Computed values

ramsdellite TiO$_2$
functional: DD-PBE0
calculated smallest direct gap: 4.307 eV
measured: TiO2 (anatase, I41/amd): smallest direct gap = 3.5 eV

2H-MoTe$_2$
functional: DFT (LDA)
calculated band gap: 0.63 eV
measured: band gap = 0.83 eV (2H hexagonal)

trigonal Sn$_4$TiS$_4$Se$_6$ (P3m1, #156), at 2 gigapascals
functional: r2SCAN+D3(BJ)
lowest optical phonon at the zone centre (negative if imaginary): 17.27 cm⁻¹

rhombohedral Y$_6$TeO$_{12}$ (R-3, #148)
functional: HSEsol
calculated smallest direct gap: 5.141 eV

RhPt2Zn (Cmmm), -4.5% biaxial strain in the (001) plane
functional: DFT (r2SCAN)
lattice constant a: 5.267 Å
lattice constant b: 7.253 Å
lattice constant c: 2.906 Å
density: 16.71 g/cm³
mean distance to the nearest neighbour: 2.634 Å
shortest distance from Zn to its first shell of neighbours: 2.634 Å

cubic ordered Cd$_{0.25}$Hg$_{0.75}$S (P-43m, #215)
functional: TM
formation energy: -0.23 eV/atom

trigonal HfNbPtS$_6$ (P3m1, #156), using the HfTiPtS$_6$ cell parameters
functional: r2SCAN+rVV10
mean distance to the nearest neighbour: 2.471 Å
mean distance from the Nb site to its 6 nearest neighbours: 2.508 Å

β-TaNO
functional: optB88-vdW
volume: 10.9 Å³/atom
measured: volume = 10.66 Å³/atom (diffraction)

monoclinic ordered CuGaSe$_{0.5}$Te$_{1.5}$ (C2, #5), (001) plane strained biaxially by -3.6%
functional: r2SCAN+SOC
volume: 24.9 Å³/atom

hexagonal LiAgTe (P-6m2, #187)
functional: DFT-PBEsol
formation energy: -0.33 eV/atom

hexagonal LaPtSn (P-6m2, #187)
functional: DFT-PBEsol
density of states within about 0.2 eV of the Fermi level: 0.506 states/eV per atom
mean Fermi velocity: 4.465 10⁵ m/s

rhombohedral Mg$_3$InAlS$_6$ (R3m, #160)
functional: GW (G₀W₀@HSE06)
calculated smallest direct gap: 2.039 eV

triclinic ordered In$_2$Al$_{0.5}$Ga$_{0.5}$N$_2$Sb (P1, #1)
functional: MACE-MPA-0 (machine-learned potential)
remark: without LO-TO splitting
highest zone-center phonon frequency: 586 cm-1

cubic Ba$_2$RuAlO$_6$ (Fm-3m, #225), +1.5% shear, axes [110] and [001]
functional: r2SCAN+D3(BJ)-ATM
remark: not the ground state
largest spin moment on one atom: 1.684 μB
energy relative to the unstrained cell: 1.160 meV/atom
shear stress: 2.025 GPa

rhombohedral BeCdZn$_2$Te$_4$ (R3m, #160)
functional: DFT-PBEsol
remark: without LO-TO splitting
highest zone-center phonon frequency: 468 cm-1

Y2In3Ga3N8 (P3m1)
functional: DFT-PBEsol
mean electron effective mass: 0.13 m_e

RaCu2Cl6 (Immm), on the lattice of RaAg2Cl6
functional: PET-MAD-S 1.6 (machine-learned potential)
lowest optical phonon at the zone centre (negative if imaginary): -81.13 cm⁻¹

orthorhombic ordered Si$_{0.5}$Ge$_{0.125}$Sn$_{0.375}$ (Cmm2, #35), (001) plane strained biaxially by +3%
functional: hybrid DFT (HSE06)
volume: 26.3 Å³/atom

L21 Cu$_2$ZnAl (Fm-3m, #225)
functional: DFT-PBEsol
phonon-limited resistivity at 300 K: 4.7 μΩ cm

orthorhombic Ti$_2$TaAl$_3$ (Cmmm, #65)
functional: hybrid DFT (HSE06)
volume: 16.1 Å³/atom

CSi4 (I-4m2)
functional: DFT-PBEsol
density of states within about 0.2 eV of the Fermi level: 0.102 states/eV per atom

orthorhombic SrCaAuAg (Amm2, #38)
functional: PET-OMAD-S (machine-learned potential)
volume: 27.1 Å³/atom

trigonal Ga$_2$AlP$_2$As (P-3m1, #164), using the In$_2$AlP$_2$As cell parameters
functional: PBEsol+SOC
calculated band gap: 0.00 eV

trigonal Sr$_2$CdBr$_6$ (P-31m, #162), at 1.5 gigapascals
functional: HSE06+D3
calculated band gap: 4.27 eV

monoclinic TiZr$_2$S$_6$ (C2/m, #12)
functional: vdW-DF2
calculated band gap: 0.59 eV

CsSrCO3F (P-6m2)
functional: vdW-DF2
volume: 18.6 Å³/atom

tetragonal Ti$_3$MoRu$_2$ (P4/mmm, #123)
functional: DFT (r2SCAN)
lowest optical phonon at the zone centre (negative if imaginary): 105.9 cm⁻¹

monoclinic ordered In$_{0.25}$Ga$_{0.75}$P$_{0.5}$As$_{0.5}$ (Pm, #6)
functional: DFT (r2SCAN)
volume: 22.8 Å³/atom

tetragonal LiIn$_3$As$_2$Te$_2$ (P-4m2, #115)
functional: PET-OMat-S (machine-learned potential)
lowest optical phonon at the zone centre (negative if imaginary): 37.32 cm⁻¹

triclinic ordered Al$_2$Se$_{2.5}$S$_{0.5}$ (P1, #1)
functional: AM05
volume: 24.5 Å³/atom

rhombohedral NaLaTe$_2$ (R3m, #160)
functional: PET-MAD-S 1.6 (machine-learned potential)
formation energy: -1.65 eV/atom

hexagonal Ca$_2$AgCuP$_2$ (P-6m2, #187)
functional: DFT (r2SCAN)
remark: without LO-TO splitting
highest zone-center phonon frequency: 313 cm-1